Cr2AgLi3O8 (C2/m, #12) by HSE => calculated electronic band gap 2.62 eV
AuLu2 (Pnma, #62) by r²SCAN => ΔHf -0.71 eV/atom
Si17N21 (C2/m, #12) by r²SCAN => smallest splitting between the lowest and next conduction bands near the conduction band minimum 0.16 eV, minimum energy spacing between the highest and second-highest valence bands near the band edge 0.00 eV, magnitude of the exchange splitting of the conduction band edge 0.00 eV, absolute VBM offset between spin channels 0.00 eV
Zr2SiAs3 (P-4m2, #115) by r²SCAN => electrical resistivity of a square nanowire 8 nm wide at room temperature (r2SCAN) 43.0 μΩ-cm
Sn6SiO8 (F-43m, #216) by r2SCAN+rVV10 with independent particles and HSE06's gap => electronic contribution to the relative permittivity at the independent-particle level 5.11, spread in the absorption edge across light polarizations 0.00 eV, maximum theoretical power conversion efficiency (PCE) of a solar absorber layer 500 nm thick 8.0 %, abs. coeff. (589 nm) 0.00 per μm
Cu2WSe4 (I-42m) by r2SCAN, averaged at 300 K => mean hole effective mass mh* 0.89 mₑ
SnZrO4 (Pnc2, #30) by r²SCAN => hydrostatic charge constant (dh) 2.4 pC/N, minimum principal piezoelectric strain coefficient for a field along the polar axis -2.3 pC/N, highest piezoelectric charge constant in shear 26.2 pC/N, k²_max (thickness-shear mode) 13.5 %
Nb2O5 (Amm2, #38) by r²SCAN => average volume per atom 16.5 Å3/atom [measured: Nb2O5 (C2/c): volume = 11.91 Å³/atom (diffraction)]